Computed values

Within MACE-MPA-0 (machine-learned potential), monoclinic Ca2BiTaO6 (C2/m) is found to have an elastic-constant Debye temperature T_D of 385.7 K.
Within LDA, TaCl3Br (C2/m) is found to have a G_VRH of 11.70 GPa, an E_Hill of 30.60 GPa and a Poisson's ratio from the Hill-averaged bulk and shear moduli of 0.307.
In experiments on unstrained Sc6WO12 (R-3), the volume is 11.66 Å³/atom (diffraction). Within r²SCAN, Sc6WO12 (R-3) (-1% uniaxial strain along [1-100]) is found to have a mean atomic volume of 11.4 Å³/atom.
Within r²SCAN, CdAc2O4 (I4/mmm) is found to have a harmonic average of the effective mass of holes over crystal directions of 0.595 mₑ.
Within HSE06, monoclinic C2H7NS (Cc) is found to have an electron effective mass of 1.16 mₑ.
Experiment gives MgTiO3 (R-3) a band gap of 3.7 eV (298 K). MgTiO3 (P4mm) was studied in PBEsol, where its theoretical minimum direct band gap equals 3.147 eV.
Within PET-MAD-S 1.6 (machine-learned potential), tetragonal ordered PbSnSe0.5S1.5 (I4/mmm) is found to have a bulk modulus K of 54 GPa.
hexagonal NaBeAs (P63/mmc) ((10-10) biaxial strain, ε_∥ = +2%, ε_⊥ = 0) was studied in r²SCAN, where its theoretical bandgap energy equals 1.60 eV.
Within r²SCAN, wolframite-type magnesium molybdate is found to have an electron effective mass of 1.82 mₑ.
Within PBEsol, orthorhombic Ba2ZnAl (Imm2) ((100)-plane biaxial strain: -0.75%) is found to have a mean in-plane normal stress in the tension-positive convention of -0.506 GPa.
Within r2SCAN+rVV10, NbMoSeTe3 (P-6m2) (-1.5% uniaxial strain along [1-100]) is found to have an a of 3.524 angstrom, a lattice parameter c of 27.59 angstrom, a mass per unit volume of 7.214 g/cm³, an average nearest-neighbor distance of 2.702 angstrom, a shortest Nb nearest-neighbour distance of 2.611 angstrom and a first-shell Nb bond distance (max.) of 2.782 angstrom.
Within r²SCAN, tetragonal NbAlMo6 (P4/mmm) ((001)-plane biaxial strain: +1.5%) is found to have a mean atomic volume of 16.1 Å³/atom.